Calculated properties

PET-OMAD-S (machine-learned potential) run on cesium selenide (P63/mmc), at 0.5 GPa finished: mean atomic volume = 37.9 Å3/atom
MACE-MPA-0 (machine-learned potential) run on orthorhombic palladium disulfide (remark: doubtful: it includes the strain energy of another functional's geometry) finished: ΔEf = -0.25 eV atom⁻¹ [expt.: formation enthalpy -81 kJ/mol (298 K, thermochemical tables)]
PET-OMat-S (machine-learned potential) run on Al2BiScO6 (P-3m1) finished: lowest zone-center optical phonon frequency (negative if imaginary) = 75.96 cm-1
r2SCAN run on BaBrI (F-43m), at 4 GPa (remark: without LO-TO splitting) finished: ω_max(Γ) = 118 cm-1
LDA run on CoNi2Cu2 (R3m), at 15 GPa finished: electronic density of states near the Fermi level (within about 0.2 eV) = 0.915 states/eV per atom, spin polarisation near the Fermi level = -48.61 %, maximum site-projected spin moment = 1.411 μB
LDA (VWN) run on WTi (P21/m), +1% biaxial strain parallel to (001) finished: electronic density of states near the Fermi level (within about 0.2 eV) = 1.188 states/eV per atom, mean Fermi velocity ⟨vF⟩ = 3.322 10⁵ m/s
PBE run on Sn8S2Se3Te3 (Pmm2), +2% biaxial strain in the (010) plane finished: strain energy per atom = 4.285 meV atom⁻¹, mean in-plane stress (negative in compression) = 1.123 GPa
PBE run on Ta2NbTi2Si5 (R3m) finished: mean atomic volume = 16.8 Å3/atom
PBE run on Nb4Ta3ZrN8 (P3m1), (0001)-plane biaxial strain: +1.5%, cell clamped out of plane finished: nearest-neighbor distance averaged over all atoms = 2.231 angstrom, min. Nb–1NN distance = 2.202 angstrom, longest Nb bond length in the first coordination shell = 2.259 angstrom
PBEsol run on Ru3LiSi2 (P6/mmm) finished: ΔEf = -0.04 eV atom⁻¹
PBE run on Ge2SiN4 (R3m), +1.5% biaxial strain parallel to (0001) finished: (0001) out-of-plane strain = -0.387 %
PBE run on TeO2Se (P4/mmm), lattice fixed to that of WO2Se finished: nearest-neighbor distance averaged over all atoms = 2.059 angstrom, mean Te-site bond distance (CN = 4) = 1.901 angstrom
PBEsol run on zinc-blende GaSb (F-43m), +1.6% uniaxial strain along [001] finished: lowest zone-center optical phonon frequency (negative if imaginary) = 218.6 cm-1
PBEsol run on AgSrSCl (P4/nmm) finished: electron band mass = 0.27 m₀
PBEsol run on Co3LiO6 (C2/m), +2% biaxial strain parallel to (001) finished: a-axis lattice constant = 4.913 angstrom, b-axis length = 8.481 angstrom, unit cell dimension c = 5.045 angstrom, theoretical density = 4.680 g/cm^3, nearest-neighbor distance averaged over all atoms = 1.900 angstrom, min. Li–1NN distance = 2.154 angstrom
PET-OMat-S (machine-learned potential) run on Al2Cr3TiC2 (P3m1) finished: mean atomic volume = 11.8 Å3/atom
PET-OMat-S (machine-learned potential) run on manganese sulfide (I-4m2), -1% biaxial strain parallel to (001) (remark: doubtful) finished: strain energy per atom = 0.570 meV atom⁻¹, mean in-plane stress (negative in compression) = -0.438 GPa
PBE run on ordered AlTe0.5Se0.5, nanosheet, lattice fixed to that of Ga2TeSe (remark: doubtful) finished: ionization energy = 5.43 eV
PET-OMAD-S (machine-learned potential) run on Mg2STe (P3m1), -1.2% biaxial strain in the (11-20) plane finished: strain energy per atom = 1.312 meV atom⁻¹, mean in-plane stress (negative in compression) = -0.629 GPa
PET-MAD-S 1.6 (machine-learned potential) run on TaNi2 (I4/mmm) finished: mean atomic volume = 12.9 Å3/atom [expt.: volume 13.23 Å³/atom (diffraction)]
PBE run on SrNa2GeI6 (P4/mmm), at 1.5 GPa finished: calculated VBM–CBM gap = 0.90 eV
PBE run on SiGe5P8 (Cc) (remark: doubtful: it includes the strain energy of another functional's geometry) finished: ΔEf = 0.12 eV atom⁻¹
PBEsol run on ordered Sn0.4375Ge0.125Si0.4375 (P3m1), at 4 GPa finished: calculated VBM–CBM gap = 0.00 eV
PBEsol run on ordered In0.75Al0.25P (R3m) (remark: doubtful) finished: static k value = 13.2